Calculated properties

selenium (Se) (P3<sub>1</sub>21) (uniaxial strain ε = +2% along [11-20]) was studied in PET-OMAD-S+D3(BJ) (machine-learned potential), where its volume equals 22.5 Å³ per atom. Experiment gives unstrained Se (P3221) a volume of 27.10 Å³/atom (diffraction).
Within GFN1-xTB (tight binding), beta-Si3N4 (P63/m) (+0.75% biaxial strain in the (0001) plane) is found to have a volume of 11.4 Å³ per atom. In experiments on unstrained Si3N4 (P63/m), the volume is 10.42 Å³/atom (diffraction).
Within DFT-PBEsol, yttrium nickelate (YNiO<sub>3</sub>) (R-3c) is found to have a volume of 10.2 Å³ per atom.
Within DFT-PBE, SbGaN2 (P3m1) is found to have a volume of 17.0 Å³ per atom.
Within PW91, cubic gallium antimonide (biaxially strained by +3% in the (001) plane) is found to have a volume of 30.8 Å³ per atom.
wurtzite boron phosphide (2.5 GPa) was studied in PET-MAD-S 1.6 (machine-learned potential), where its volume equals 11.5 Å³ per atom. As measured, BP (F-43m) at ambient pressure has a volume of 11.68 Å³/atom (diffraction).
Within DFT (LDA), beta-TaNO (P21/c) (+1.6% biaxial strain in the (010) plane) is found to have a volume of 10.6 Å³ per atom. As measured, unstrained TaNO (P21/c) has a volume of 10.76 Å³/atom (diffraction).
IrIn6Si2O8 (Fm-3m) was studied in DFT-PBEsol, where its volume equals 14.7 Å³ per atom.